We ran PBE on GaCrSe2 [R-3m] and found that its density is 5.53 g/cm³, its energy above competing phases is 123 meV/atom, its cohesive energy is 3.39 eV/atom and its states at Fermi level is 0.33 per eV per atom. We ran r²SCAN+rVV10 on the magnesium telluride MgTe [P4_2/mnm] and found that its density is 3.63 g/cm³ and its cohesive energy is 3.15 eV/atom. In the lab, MgTe (phase not stated) shows a cohesive energy of 132 kcal/mol (four-coordinate structure). In the lab, MgTe (wurtzite, P63mc) shows a density of 3.85 g/cm³. We ran r²SCAN+rVV10 on the potassium vanadium molybdenum oxide KVMoO6 [Cm] and found that its density is 3.66 g/cm³ and its cohesive energy is 5.58 eV/atom. When the chromium niobium vanadium oxide CrNbVO6 [Pc] is calculated with r²SCAN+U, the density is 5.10 g/cm³ and the energy above competing phases is 5 meV/atom. When the nickel bromide NiBr2 [R-3m] is calculated with PBE, the density is 4.36 g/cm³, the energy above competing phases is -143 meV/atom and the cohesive energy is 2.90 eV/atom. When NiBr2 (R-3m) is measured, the density is 5.098 g/cm³ (trigonal) and the cohesive energy is 2.97 eV per atom. We ran HSE06 on KCuO2 [Cmcm] and found that its volume is 17.6 Å³ per atom. Measurements on it find a volume of 17.33 Å³/atom (diffraction). When TbMnCrO6 [Cmcm] is calculated with r²SCAN+U (remark: 4f moments left out), the magnetic moment is 0.00 μB per atom. We ran r²SCAN, from the elastic constants on MgGe(BO3)2 [R-3] and found that its longitudinal sound speed of a polycrystal is 8.71 km/s, its shear sound speed of a polycrystal is 5.12 km/s and its Debye temperature from the elastic constants is 804 K.